{"compound": "ordered In0.5Ga0.5N", "space_group": "P-4m2, tetragonal", "method": "LDA", "remark": "without LO-TO splitting", "maximum zone-center phonon frequency (no LO-TO splitting) [1/cm]": 630}
{"compound": "Zn2PdMg", "space_group": "Fm-3m, cubic", "method": "PBEsol", "remark": "without LO-TO splitting", "maximum zone-center phonon frequency (no LO-TO splitting) [1/cm]": 273}
{"compound": "W2MoS9", "space_group": "Cmmm, orthorhombic", "method": "PBEsol", "remark": "without LO-TO splitting", "maximum zone-center phonon frequency (no LO-TO splitting) [1/cm]": 462}
{"compound": "ordered PbZr0.5Hf0.5O3", "space_group": "Pmm2, orthorhombic", "method": "MACE-MPA-0 (machine-learned potential)", "remark": "without LO-TO splitting", "maximum zone-center phonon frequency (no LO-TO splitting) [1/cm]": 691}
{"compound": "CSi2O6", "space_group": "C2, monoclinic", "method": "PBEsol", "remark": "without LO-TO splitting", "maximum zone-center phonon frequency (no LO-TO splitting) [1/cm]": 1167}
{"compound": "Cu4Ru", "space_group": "R-3m, rhombohedral", "method": "PET-OMat-S (machine-learned potential)", "remark": "without LO-TO splitting", "maximum zone-center phonon frequency (no LO-TO splitting) [1/cm]": 240}
{"compound": "rock-salt sodium fluoride", "system": "(111)-plane biaxial strain: +1%", "method": "PBE", "remark": "without LO-TO splitting", "maximum zone-center phonon frequency (no LO-TO splitting) [1/cm]": 222, "expt.": "unstrained NaF (Fm-3m): highest zone-centre phonon = 250.5 cm⁻¹"}
{"compound": "perovskite GaYO3", "space_group": "Pnma, orthorhombic", "method": "MACE-MPA-0 (machine-learned potential)", "remark": "without LO-TO splitting", "maximum zone-center phonon frequency (no LO-TO splitting) [1/cm]": 637}